Computed values

When NiCr (Pmma, #51) is calculated with DFT-PBEsol, the E_form is 0.0 eV atom⁻¹.
We ran HSE12s on FeMn₃B₂ (Fmm2, #42) (+2% biaxial strain in the (001) plane, other dimensions held) and found that its average DOS within approximately ±0.2 eV of the Fermi level is 0.289 states/eV per atom, its E_strained − E_unstrained is 16.18 meV atom⁻¹ and its average in-plane stress (tensile positive) is 14.70 GPa.
We ran DFT-HSE06 on ZnY2Sc (P4/mmm) and found that its bulk modulus B is 52 GPa.
We ran DFT-r2SCAN on ordered Ba₀.₅Sr₀.₅SO₄ (R-3, #148) (at 10 GPa) and found that its mean atomic volume is 13 Å^3/atom.
When MoAg3 (Pmmm) is calculated with DFT-HSE06 (remark: without LO-TO splitting), the highest optical phonon frequency at Γ is 202 cm⁻¹.
We ran r2SCAN50 on ordered Cd₀.₂Hg₀.₆Zn₀.₂S (R3m, #160) (at 0.5 GPa) and found that its calculated energy band gap is 3.4 eV.
We ran MACE-MPA-0 (machine-learned potential) on VHf2WC4 (Pmmm) and found that its bulk modulus B is 299 GPa.
We ran DFT-PBEsol on Ge₂BiSbTe₅ (Cm, #8) and found that its min. optical phonon freq. at Γ (imag. as negative) is -43.18 cm⁻¹.
We ran vdW-DF2 on zincblende InN (-1.6% biaxial strain in the (001) plane) (remark: without LO-TO splitting) and found that its highest optical phonon frequency at Γ is 423 cm⁻¹. Experiment gives InN (F-43m) a highest zone-centre phonon of 457 cm⁻¹ (film, Raman scattering).
When NbPtNi₄ (F-43m, #216) is calculated with DFT-r2SCAN, the mass per unit volume is 11.93 g/cm^3, the average nearest-neighbor distance is 2.476 Å, the length of lattice vector a is 6.628 Å and the ⟨d⟩ from the Ni site to its 6 NNs is 2.343 Å.
We ran MACE-MPA-0 (machine-learned potential) on TiRu₃C (Pm-3m, #221) (on the lattice of ZrRu3C) and found that its min. optical phonon freq. at Γ (imag. as negative) is -76.30 cm⁻¹.
When B4 ZnO (+4.5% shear strain between [1-100] and [11-20]) is calculated with DD-r2SCANH, the calculated energy band gap is 3.2 eV. When unstrained ZnO (P63mc) is measured, the band gap is 3.37 eV (powder, 10 K, photoluminescence).
When ordered Sc₀.₂₅Al₀.₇₅N (P3m1, #156) (-2% biaxial strain in the (0001) plane) is calculated with DFT-r2SCAN, the mean atomic volume is 11 Å^3/atom.
When Zn2Pd3PtSi4 (C2) is calculated with DFT-PBEsol, the average DOS within approximately ±0.4 eV of the Fermi level is 0.303 states/eV per atom, the modulus of rigidity (Hill average) is 49.02 GPa, the Young's modulus E in the Hill approximation is 131.7 GPa, the highest Γ-point phonon frequency of the simulation cell is 407.3 cm⁻¹, the mixing energy relative to ZnPt₂Si₂ and ZnPd₂Si₂ in the C2/m structure is -3.889 meV atom⁻¹ and the Poisson's ratio (Voigt–Reuss–Hill average) is 0.343.
We ran PET-OMat-S+D3(BJ) (machine-learned potential) on BaAg₂SnS₂Se₂ (C2, #5) (-2% biaxial strain in the (001) plane) and found that its mean atomic volume is 26 Å^3/atom.
When Sc2InAl2N5 (R3m) is calculated with SevenNet-0+D3(BJ) (machine-learned potential), the E_form is -1.3 eV atom⁻¹.
When NbVB4 (Pmma) (2 + 2 superlattice) is calculated with DFT-r2SCAN, the average DOS within approximately ±0.4 eV of the Fermi level is 0.412 states/eV per atom.
When ordered HgSn₀.₅Ge₀.₅P₂ (I-4, #82) is calculated with DFT-HSE06, the E_form is 0.0 eV atom⁻¹.
When W₃Al₅ (Pmmm, #47) is calculated with DFT-HSE06, the average DOS within approximately ±0.2 eV of the Fermi level is 0.401 states/eV per atom.
We ran DFT-PBEsol on TiPd7 (Fm-3m) and found that its E_form is -0.3 eV atom⁻¹.
We ran DFT-r2SCAN on Ba₂SrPbTeS₃ (Pm, #6) (remark: doubtful) and found that its electron effective mass is 0.52 m₀.
When PtCu₃ (C2/m, #12) is calculated with DFT-HSE06, the E_form is -0.2 eV atom⁻¹. Measurements on PtCu3 (Pm-3m) find a formation enthalpy of -43.19 kJ/mol (powder, direct synthesis calorimetry).
When MgNb₂Rh₃ (P4/mmm, #123) is calculated with DFT-PBEsol, the min. optical phonon freq. at Γ (imag. as negative) is 85.25 cm⁻¹.
When rocksalt ScS is calculated with mBEEF, the average DOS within approximately ±0.4 eV of the Fermi level is 0.540 states/eV per atom.